Calculated properties

With HSE03, we obtain for TiAlO3 (titanium aluminum oxide) (R3c, rhombohedral) a largest single-site spin moment (m_max) of 0.702 μ_B. With LDA, we obtain for a neutral nitrogen vacancy (V_N) (next to 3 Si) in Ge3Si3N8 (P31c, trigonal) (supercell size: 28 atoms) a largest single-site spin moment (m_max) of 0.249 μ_B. With r2SCAN, we obtain for a neutral Ga vacancy (site 2 of 5) in Ga5AlP4As2 (P3m1) (36-atom cell) a largest single-site spin moment (m_max) of 0.204 μ_B. With HSE06, we obtain for TiVP2Te6 (C2, monoclinic) (remark: doubtful) a largest single-site spin moment (m_max) of 2.427 μ_B. Calculations on the (11-20) surface plane of Tl2VCS (P-6m2, hexagonal) (d_slab = 6.8 Å) with PW91 (remark: doubtful) yield a largest single-site spin moment (m_max) of 1.008 μ_B. Calculations on a substitutional selenium impurity at the bromine site (Se_Br) (3-fold site) in Y2CdP2Br2 (R3m, rhombohedral) (dopant: Se, 12.5%) with r2SCAN yield a largest single-site spin moment (m_max) of 0.088 μ_B. With vdW-DF-C09, we obtain for an ultrathin sheet of MnBi2Te4 (manganese bismuth telluride) (R-3m, rhombohedral) (1L nanosheet) a largest single-site spin moment (m_max) of 4.433 μ_B. With PBE, we obtain for a sheet of VCrCl6 a largest single-site spin moment (m_max) of 2.744 μ_B. Calculations on an ultrathin sheet of CrI3 (chromium iodide) with WC yield a largest single-site spin moment (m_max) of 2.779 μ_B. Measurements on Pt3Fe (Pm-3m) find an ordered moment of 3.3 μB (for Fe). With PBE+rVV10L, we obtain for L12 Pt3Fe (remark: not the ground state) a largest single-site spin moment (m_max) of 3.152 μ_B. Calculations on an ultrathin sheet of MnSb2F12 with PBEsol+U yield a largest single-site spin moment (m_max) of 4.693 μ_B. With r2SCAN, we obtain for a (10-10)-oriented film of CdO (cadmium oxide) (around 12 angstroms thick, outermost cadmium swapped out for nickel) a largest single-site spin moment (m_max) of 1.459 μ_B. Calculations on the (0001) surface of ilmenite-type MnNiO3 (R-3) (18.2 Å film) with PBEsol (remark: not the ground state; doubtful) yield a largest single-site spin moment (m_max) of 2.848 μ_B. Calculations on MnSe (manganese selenide) (P-3m1, trigonal) with LAK yield a largest single-site spin moment (m_max) of 4.235 μ_B. Calculations on Na4Ni2AlGaF14 (C2/m, monoclinic) with optB88-vdW (remark: not the ground state) yield a largest single-site spin moment (m_max) of 1.691 μ_B. In the lab, CuCrS2 (R3m) shows an ordered moment of 2.37 μB (for Cr, by neutron diffraction). With LDA, we obtain for CuCrS2 (copper chromium sulfide) (R3m, rhombohedral) a largest single-site spin moment (m_max) of 2.823 μ_B.